With HSE06+D3(BJ), we obtain for Ti3Se3S2Te [Cm, No. 8] a DOS within ~0.4 eV of EF of 0.183 states/eV per atom. Calculations on neutral antisite niobium on the magnesium sublattice in MgNb2Ir3 [P4/mmm, No. 123] (24-atom supercell) with LDA yield a DOS within ~0.4 eV of EF of 0.706 states/eV per atom. Calculations on neutral antisite magnesium on the copper sublattice in stannite-type MgCu2SnSe4 (32-atom supercell, elemental reference states) with HSE06 (remark: doubtful: it includes the strain energy of another functional's geometry) yield a defect formation energy of -0.73 eV. Calculations on a (100)-oriented surface of BaI4 [P-1, No. 2] (17.2-Å-thick slab) with r2SCAN yield a computed direct band gap of 1.799 eV. With r2SCAN, we obtain for a (100)-oriented surface of Co3Ni8 [C2/m, No. 12] (11.3-Å-thick slab) a surface energy γ of 2.70 J m-2. Calculations on ScPtZn [Cmcm, No. 63] with r2SCAN yield a cell parameter a of 4.233 Å, a lattice parameter b of 9.248 Å and a unit-cell parameter c of 5.241 Å. In experiments on it, a = 4.253, b = 9.184, c = 5.233 Å (single crystal, single-crystal X-ray diffraction, on the paper's own axes). With r2SCAN, we obtain for a (010) film of CuInS2 (about 8 Å thick (on the ordered crystal's own axes)) an electron affinity (EA) of 4.26 eV. Calculations on a 2D form of InSbS [C2/m, No. 12] (thickness 1 layer) with HSE06+D3 yield a computed direct band gap of 2.588 eV. Calculations on oxygen-site chlorine (next to 2 Mn and 1 Pd) in a sheet of MnPdO4 (on 1 of 24 sublattice sites) with HSE06 (remark: not the ground state; doubtful) yield a computed width of the largest electronic gap close to EF of 1.551 eV. Calculations on a (100)-oriented surface of U3O8 [Cmmm, No. 65] (10.4-Å-thick slab) with PBEsol (remark: doubtful) yield a vacuum work function of 4.70 eV. With vdW-DF2, we obtain for HfTiZrNi4Si4 [Imm2] a formation enthalpy of -0.60 eV per atom. Calculations on a (001)-oriented surface of SrSnS2 [P21/m, No. 11] (11.8-Å-thick slab) with HSE06 yield an IP of 2.87 eV. Calculations on neutral interstitial oxygen in SrZn3Ga2 [P6/mmm, No. 191] (36-atom supercell) with r2SCAN yield a maximum host-atom displacement of 0.282 Å. Calculations on VTaO4 [C2/m, No. 12] with HSE06 yield a computed width of the largest electronic gap close to EF of 2.934 eV, a computed E_gap (HOMO-LUMO) of 2.934 eV and a highest spin magnetic moment among all atomic sites of 1.600 Bohr magnetons. With AM05, we obtain for HfNb2P [Cmcm, No. 63] a DOS within ~0.4 eV of EF of 0.523 states/eV per atom. Calculations on Ca3Zn2Ga [P-3m1, No. 164] with AM05 yield a DOS within ~0.4 eV of EF of 0.553 states/eV per atom. Calculations on Se substituting for S (site 2 of 3) in Y3CuGeS7 [P63] (1 in 28) with HSE06 yield a cell parameter a of 9.835 Å, a unit-cell parameter c of 5.867 Å, a mean dopant–nearest-neighbour distance of 2.339 Å and a volumetric strain based on volume per atom of 0.633 %. With r2SCAN+SOC, we obtain for indium-site thallium in Ba3In2O6 [I4/mmm, No. 139] (on 1 of 6 sublattice sites) a computed width of the largest electronic gap close to EF of 0.808 eV and a computed E_gap (HOMO-LUMO) of 0.808 eV. As measured, undoped Ba3In2O6 (tetragonal, I4/mmm) has a band gap of 2.8 eV (powder). With r2SCAN, we obtain for a (100)-oriented surface of YTi2Ga2 [I4/mmm, No. 139] (6.0-Å-thick slab) a DOS within ~0.2 eV of EF of 0.838 states/eV per atom, a spin polarization near EF of 22.22 % and a highest spin magnetic moment among all atomic sites of 1.461 Bohr magnetons. With PBEsol, we obtain for a (100)-oriented surface of Mn3Ni [I4/mmm, No. 139] (8.7-Å-thick slab) (remark: doubtful) a vacuum work function of 4.57 eV. With HSE12, we obtain for NiAs-type AlP a computed band gap Eg of 0.00 eV. Measurements on AlP (phase not stated) find a band gap of 2.45 eV (approximate). With r2SCAN+SOC, we obtain for In3Te [P4/mmm] a V/N of 28.7 Å³ per atom. With HSE06, we obtain for a (001) surface slab of Au2Al (~11 Å thick, outermost Au replaced by Zn) a DOS within ~0.2 eV of EF of 0.319 states/eV per atom. With PBEsol+DMFT, we obtain for Mn2FeAl3 [P4/mmm, No. 123] a largest paramagnetic-state d-shell local moment at long times of 2.568 Bohr magnetons and a maximum equal-time d-shell moment of 2.974 Bohr magnetons. Calculations on the (010) surface of TaMoSi [Ima2] (6.0 Å film) with HISS yield a computed band gap Eg of 0.00 eV. With optPBE-vdW, we obtain for strontium-site yttrium (site 3 of 3) in delta-SrSiO3 (on 1 of 6 sublattice sites) (remark: doubtful: it includes the strain energy of another functional's geometry) an energy of substitution of 1.50 eV. With r2SCAN, we obtain for the (110) surface of Hf5Zn3 [P4/mmm] (11.3 Å film) a surface energy γ of 2.01 J m-2. Calculations on a neutral tin self-interstitial in SnSi4CGe4 [I-4m2, No. 119] (50-atom supercell, elemental reference states) with vdW-DF2 (remark: doubtful: it includes the strain energy of another functional's geometry) yield a defect formation energy of 5.25 eV. Calculations on a (100)-oriented surface of UFeAs2 [P4/nmm, No. 129] (5.9-Å-thick slab) with PBEsol (remark: doubtful) yield a magnetic moment per atom of 0.31 μB/atom. With SOGGA11, we obtain for a neutral indium monovacancy in Zr7In [Fm-3m, No. 225] (32-atom cell, In-rich growth conditions) (remark: doubtful: it includes the strain energy of another functional's geometry) a defect formation energy of 2.66 eV. Calculations on the (11-20) surface of MgCd2ZnS4 [R3m] (6.0 Å film) with r2SCAN yield a surface energy γ of 0.53 J m-2. Calculations on a neutral yttrium self-interstitial in YHBrI [R3m, No. 160] (28-atom supercell) with r2SCAN+D3(BJ) yield a total spin magnetic moment of the cell of 3.001 Bohr magnetons.